DFT results

Crystal & Space group & System & Method & Remark & Result & observed \\
\hline
V2CAs & P63/mmc & - & SevenNet-0 (machine-learned potential) & - & cell volume per atom 12 Å³/atom & - \\
Al2NP & R3m & - & hybrid DFT (HSE06) & - & calculated Eg^dir 0.223 eV & - \\
(11-20)-oriented K4SeTe surface & R-3m & film thickness 5.6 Å & DFT-PBE & - & ionization potential (IP) 3.6 eV & - \\
caesium & - & (110)-oriented film, ca. 8 Å thick, outermost cesium exchanged for barium & DFT-PBE & - & work function φ 2.4 eV & - \\
BaCaW2O8 & I-4 & - & DFT (LDA) & doubtful & mh* (harmonic average over directions) 2.350 m₀ & - \\
W2Mo2SSe7 & P3m1 & V_Mo (q = 0) (next to 3 S and 3 Se), 36-site supercell & PBE+D3(BJ) & doubtful: the moment doesn't fit the electron count, so bands are partly filled on this k-mesh & calculated energy gap between occupied and unoccupied states 0.000 eV & - \\
Pt5Pd2NiSi8 & Pm & - & DFT-PBE & - & D(E) averaged from about 0.4 eV below to about 0.4 eV above EF 0.281 states/eV per atom & - \\
WGeSi & - & (110)-oriented film, ca. 14 Å thick, outermost germanium exchanged for tin & DFT-PBEsol & - & electronic DOS g(EF) 0.691 states/eV per atom & - \\
TaW2MoN4 & P-3m1 & Bi substituting for Ta, 1 in 4 & rVV10 & doubtful: it includes the strain energy of another functional's geometry & substitution energy E_sub 6.0 eV & - \\
Ga5AlSb6 & P3m1 & Sn_Sb (site 6 of 6), site fraction 1/18 & DFT (r2SCAN) & - & cell length a 4.344 Å; c-axis lattice parameter 21.24 Å; average distance from the impurity site to the 4 nearest atoms 2.619 Å; volumetric strain based on volume per atom -0.045 % & - \\
palladium & - & - & PET-OMAD-S (machine-learned potential) & - & cell volume per atom 15 Å³/atom & volume 14.71 Å³/atom (diffraction) \\
(11-20)-oriented Al2CS surface & R3m & film thickness 6.9 Å & PET-MAD-S 1.6 (machine-learned potential) & - & surface formation energy 1.3 J m⁻² & - \\
Ti2TaVSi4 & Pmm2 & - & DFT-PBE & - & cell length a 3.518 Å; length of lattice vector b 7.489 Å; c-axis lattice parameter 4.432 Å & - \\
CsSeO4 & I41/amd & (001) surface, 14.6 Å film & DFT-PBEsol & - & D(E) averaged from about 0.2 eV below to about 0.2 eV above EF 1.346 states/eV per atom & - \\
Sn3N2P2 & P2_1/m & C_P (5-fold site), site fraction 1/8 & DFT (r2SCAN) & doubtful & D(E) averaged from about 0.4 eV below to about 0.4 eV above EF 0.114 states/eV per atom & - \\
Cd3Ag5Zn8 & Pm-3m & - & DFT-PBEsol & doubtful: the cell and its end members may not have kept one structure & enthalpy of mixing ΔH_mix from the Pm-3m end members AgZn and CdZn -11.90 meV/atom & - \\
cadmium tin diphosphide & P3m1 & - & WC & doubtful: it includes the strain energy of another functional's geometry & enthalpy of formation 0.0 eV per atom & CdSnP2 (I-42d): formation enthalpy -89.8 kJ/mol \\
CdAlInTe4 & I-4 & - & DFT (r2SCAN) & doubtful & electron band mass 0.18 m₀ & - \\
Fe7Co & Im-3m & V_Fe (q = 0) (next to 8 Fe), 32-site supercell & DFT-PBE & - & D(E) averaged from about 0.4 eV below to about 0.4 eV above EF 0.782 states/eV per atom; spin polarization P close to the Fermi level -7.32 %; total spin magnetic moment of the cell 73.86 μB; largest local spin magnetic moment μ_spin 2.683 μB & - \\
(11-20)-oriented GeSi4C surface & P3m1 & film thickness 7.3 Å & DFT-PBEsol & - & work function φ 4.9 eV & - \\
Zr3Se2S4 & - & free-standing 2D crystal & PET-OMAD-S (machine-learned potential) & - & enthalpy of formation -1.5 eV per atom & - \\
LaPt2Si2 & Cmme & - & DFT-PBEsol & - & cell length a 6.019 Å; length of lattice vector b 6.052 Å; c-axis lattice parameter 9.825 Å & - \\
MoP2 & C2/m & - & MACE-MPA-0 (machine-learned potential) & - & bulk modulus K 167 GPa & MoP2 (Cmc21): bulk modulus 238 GPa (equation-of-state fit to compression data) \\
TaRuSb & F-43m & Ir substituting for Ru, 1 in 8 & TPSS & - & calculated largest spacing between adjacent energy levels near the Fermi level 0.654 eV; calculated energy gap between occupied and unoccupied states 0.000 eV & - \\
InGaSe2 & - & free-standing 2D crystal & PBE+rVV10L & doubtful & CBM depth below vacuum 4.2 eV & - \\
W2MoS3O6 & Cmmm & - & DFT-PBEsol & - & calculated bandgap energy 0.0 eV & - \\
GaAlN2 & Pmn21 & (100) surface, 4.7 Å film & DFT-PBEsol & - & ionization potential (IP) 5.5 eV & - \\
MoReSe4 & Cm & sheet, 1 layer & PBE+D3(BJ) & - & cleavage energy Ecl 0.6 J m⁻² & - \\
(11-20)-oriented Y2In surface & P6_3/mmc & film thickness 10.6 Å & PW91 & doubtful: it includes the strain energy of another functional's geometry & surface formation energy 0.9 J m⁻² & - \\
stannic selenide & - & free-standing 2D crystal & revTPSS & - & ionization potential (IP) 6.2 eV & - \\
(001)-oriented tetragonal rutile tin(IV) oxide surface & - & film thickness 8.0 Å & DFT (r2SCAN) & - & ionization potential (IP) 6.8 eV & SnO2 (rutile, P42/mnm): ionisation energy 8.5 eV \\
Ga2NAs & R3m & - & vdW-DF-C09 & - & D(E) averaged from about 0.4 eV below to about 0.4 eV above EF 0.131 states/eV per atom & - \\